We ran PET-MAD-S 1.6 (machine-learned potential) on Cd5Zn3S7Se (R3m) and found that its bulk modulus is 62 GPa.
We ran r2SCAN meta-GGA on GaAs (P6_3/mmc) and found that its bulk modulus is 80 GPa. In the lab, GaAs (F-43m) shows a bulk modulus of 74.8 GPa.
We ran r2SCAN meta-GGA on wurtzite GaN (P63mc) and found that its bulk modulus is 196 GPa. When it is measured, the bulk modulus is 193 GPa (hexagonal, isotropic Voigt average from measured single-crystal stiffnesses).
We ran DFT (PBEsol) on InAgO (C2/c) and found that its bulk modulus is 57 GPa.
When CoIrNiAl (Pmmm) is calculated with PET-OMat-S (machine-learned potential), the bulk modulus is 203 GPa.
We ran GFN1-xTB (tight binding) on IrNi3Si4 (Cc) and found that its bulk modulus is 108 GPa.
When Fe (Fm-3m) is calculated with DFT (PBE) (remark: doubtful), the bulk modulus is 285 GPa. Measurements on Fe (Im-3m) find a bulk modulus of 168.3 GPa (isothermal).
We ran DFT (PBE) on CdS (P6_3mc) (on the lattice of HgS) and found that its bulk modulus is 45 GPa. When unstrained CdS (wurtzite, P63mc) is measured, the bulk modulus is 62 GPa (298 K).